Task: estimate the DFT (LDA) result for SrIrRhSe6 (P312).
Answer: volume per atom 23 A^3/atom

Q: What does DFT-r2SCAN give for WCu<sub>2</sub>Ni (I4/mmm)?
A: The volume per atom is 12 A^3/atom.

Q: What does DFT-r2SCAN give for CaRh<sub>2</sub>GaSi (I4mm) (at 10 GPa)?
A: The volume per atom is 16 A^3/atom.

Experiment gives InS (Pnnm) a volume of 23.29 Å³/atom (diffraction).
Task: estimate the DFT-PBEsol result for indium monosulfide (InS) (Pnnm).
Answer: volume per atom 23 A^3/atom

Q: What does r²SCAN+rVV10 give for Pd<sub>6</sub>Au<sub>2</sub>CdAg<sub>3</sub> (I4mm)?
A: The volume per atom is 16 A^3/atom.

Q: What does DFT-PBEsol give for Hg<sub>5</sub>Cu (P4/mmm)?
A: The volume per atom is 21 A^3/atom.

Q: What does optPBE-vdW give for Mg<sub>5</sub>C (R-3m)?
A: The volume per atom is 20 A^3/atom.

Q: What does DFT-PBEsol give for La3ScSe4O4 (C2)?
A: The volume per atom is 19 A^3/atom.

In the lab, Ge (Fd-3m) shows a volume of 22.63 Å³/atom (diffraction).
Task: estimate the DFT-PBEsol result for lonsdaleite germanium.
Answer: volume per atom 23 A^3/atom

Measurements on WAlO4 (C2/m) find a volume of 9.78 Å³/atom (diffraction).
Task: estimate the DFT-r2SCAN result for WAlO<sub>4</sub> (P2<sub>1</sub>/c).
Answer: volume per atom 10 A^3/atom

Task: estimate the DFT-PBEsol result for ordered LaTe<sub>0.5</sub>S<sub>0.5</sub> (R3m).
Answer: volume per atom 28 A^3/atom

Q: What does r²SCAN+D3(BJ) give for Sn3SeS5 (P3m1)?
A: The volume per atom is 24 A^3/atom.

Q: What does vdW-DF2 give for ordered GaP<sub>0.5</sub>As<sub>0.5</sub> (P3m1)?
A: The volume per atom is 24 A^3/atom.

Task: estimate the r²SCAN+D3(BJ) result for Hf<sub>2</sub>PtS<sub>5</sub>Se (P3m1) ([1-100] axis strained uniaxially by +2%).
Answer: volume per atom 22 A^3/atom

Q: What does r²SCAN+D3(BJ) give for carbon ditelluride (CTe<sub>2</sub>) (Ibam)?
A: The volume per atom is 34 A^3/atom.

Task: estimate the DFT-PBEsol result for TlSrBr<sub>3</sub> (R3c).
Answer: volume per atom 38 A^3/atom

Task: estimate the MACE-MPA-0+D3(BJ) (machine-learned potential) result for HfSnS4 (P3m1) (-0.75% biaxial strain in the (0001) plane).
Answer: volume per atom 22 A^3/atom

Task: estimate the DFT-HSE06 result for In<sub>4</sub>Al<sub>2</sub>PSb<sub>5</sub> (P3m1) (biaxially strained by -3% in the (0001) plane).
Answer: volume per atom 30 A^3/atom

Task: estimate the MACE-MPA-0 (machine-learned potential) result for BiScS<sub>3</sub> (P2<sub>1</sub>/m).
Answer: volume per atom 26 A^3/atom

Task: estimate the DFT-HSE06 result for AgCdAlTe3 (Cm).
Answer: volume per atom 32 A^3/atom

Q: What does r²SCAN+rVV10 give for strontium scandate (SrSc<sub>2</sub>O<sub>4</sub>) (Ama2)?
A: The volume per atom is 17 A^3/atom.

Q: What does DFT-PBEsol give for Ir2CoNi (C2/m) (+1.5% uniaxial strain along [100])?
A: The volume per atom is 13 A^3/atom.

Q: What does DFT-r2SCAN give for Rb<sub>2</sub>CdF<sub>4</sub> (I4/mmm)?
A: The volume per atom is 19 A^3/atom.

Q: What does DFT-HSE06 give for CsBrCl2 (R-3m)?
A: The volume per atom is 35 A^3/atom.